Computed values

CoPd6PtSi8 in Pm, no. 6 by PBEsol → energy of formation -0.64 eV per atom
La3Pd4Cu4 in Immm by HSE06 → energy of formation -0.62 eV per atom
BaCu2O2 in I41/amd, no. 141 by HSE06 → lattice constant a 5.757 Å, lattice constant c 10.06 Å, density 5.904 g/cm³, mean distance to the nearest neighbour 1.998 Å, shortest distance from O to its first shell of neighbours 1.841 Å, longest distance from O to its first shell of neighbours 1.841 Å [experiment: a = 5.722, c = 10.064 Å (diffraction)]
CrPt7 in I4/mmm by PBEsol → energy of formation -0.13 eV per atom
C8H8OSe2 in P-1, no. 2, under 1 GPa pressure by r2SCAN+D3(BJ) → volume 10.1 Å³ per atom
gray selenium, +1.5% shear, axes [11-20] and [0001] by rev-vdW-DF2 (remark: doubtful: it relaxed to a cell whose proportions differ from the given one's by over 8%) → calculated smallest direct gap 0.483 eV [experiment: unstrained Se (P3221): smallest direct gap 1.95 eV (at an unstated temperature)]
TaNbAs2 in Imm2, +2.4% biaxial strain in the (001) plane by LDA (remark: without LO-TO splitting) → top optical phonon 263 cm⁻¹
Ti2FePdSb2 in I-42d, at 2.5 GPa by r2SCAN → volume 17.9 Å³ per atom
Lu6O3N2 in C2/m, -0.75% biaxial strain in the (100) plane by PET-MAD-S 1.6 (machine-learned potential) → energy relative to the unstrained cell 1.506 meV/atom, mean in-plane stress, positive in tension -2.265 GPa
As4U3 in I-43d, no. 220 by PET-OMat-S (machine-learned potential) → lowest optical phonon at the zone centre (negative if imaginary) 71.81 cm⁻¹
Al4As6In3Sb in Imm2, no. 44 by HSE06 → density 4.680 g/cm³, mean distance to the nearest neighbour 2.535 Å, lattice constant a 4.180 Å, lattice constant b 4.191 Å, lattice constant c 41.47 Å, mean distance from the In site to its 4 nearest neighbours 2.644 Å
Co5Pd4 in I4/mmm, no. 139 by MS-B86bl → density of states within about 0.2 eV of the Fermi level 0.822 states/eV per atom, spin polarisation near the Fermi level -66.53 %, largest spin moment on one atom 2.064 μB
H4Pb in C2/c, no. 15, under 2 GPa pressure by GW (G0W0 from r2SCAN) → calculated smallest direct gap 6.120 eV
BaNiO2 in Cmcm, no. 63, under biaxial strain of +2.4% in the (100) plane by rSCAN → calculated smallest direct gap 0.929 eV
CaCo2Sn2 in I4/mmm, no. 139 by PBEsol → lowest optical phonon at the zone centre (negative if imaginary) 82.54 cm⁻¹
H4SnNCl3 in R3, on the lattice of H4SnNBr3 by PBEsol+D3(BJ) → mean electron mass 0.65 electron masses
Bi3Sc4Se in Cmmm, no. 65, Cmmm-type ordering by SevenNet-0 (machine-learned potential) → volume 25.6 Å³ per atom
ReS4Se2W2 in Cm, no. 8, under 2 GPa pressure by r2SCAN+D3(BJ) → lattice constant a 12.43 Å, lattice constant b 3.195 Å, lattice constant c 9.580 Å, density 8.608 g/cm³, mean distance to the nearest neighbour 2.416 Å, shortest distance from S to its first shell of neighbours 2.373 Å
Br4Cl2RhTl2 in C2/m, no. 12 by r2SCAN → volume 27.9 Å³ per atom
Nb2O9Pb3Zr in Cm, no. 8 by PBEsol → density of states within about 0.4 eV of the Fermi level 0.324 states/eV per atom
delafossite copper aluminum oxide in R-3m, no. 166, -2% axial strain in the [0001] direction by PBEsol → mean electron mass 0.72 electron masses
CdCu2Se3SiTe in Cm, no. 8 by r2SCAN → mean electron mass 0.10 electron masses
C6H8N2O3 in C2/c, at 6 GPa by rVV10 → volume 7.3 Å³ per atom [experiment: C6H8N2O3 (C2/c) at ambient pressure: volume 9.15 Å³/atom (120 K, diffraction)]
Mo2S8TaZr in Pmm2, no. 25, under biaxial strain of +1% in the (010) plane by GFN1-xTB (tight binding) (remark: doubtful: it relaxed to a cell whose proportions differ from the given one's by over 8%) → volume 18.5 Å³ per atom
Al3TaTi2 in Cmmm, no. 65, -1.2% axial strain in the [100] direction by LDA → density of states within about 0.2 eV of the Fermi level 0.690 states/eV per atom
KPb2RbSb2 in P3m1, no. 156 by HSE06 → calculated band gap 0.59 eV
NiCu2Al3 in P4/mmm by optB88-vdW → density of states within about 0.2 eV of the Fermi level 0.217 states/eV per atom
Ga2InSe2Te, 2D sheet by PBEsol → mean electron mass 0.16 electron masses
Cu2HgS4Ti in I-42m, no. 121, +2.25% axial strain in the [100] direction by HSE06 → mean electron mass 0.65 electron masses
Al3As3B5P5 in P3m1, no. 156 by PBEsol → volume 15.4 Å³ per atom
L10 IrNb by SCAN → density of states within about 0.2 eV of the Fermi level 0.756 states/eV per atom, mean Fermi velocity 6.468 10⁵ m/s
WCrSi4C6 in P3m1, +2.4% biaxial strain in the (0001) plane by r2SCAN+SOC → density of states within about 0.4 eV of the Fermi level 0.181 states/eV per atom, largest spin moment on one atom 2.240 μB, largest orbital moment on one atom, in size 0.015 μB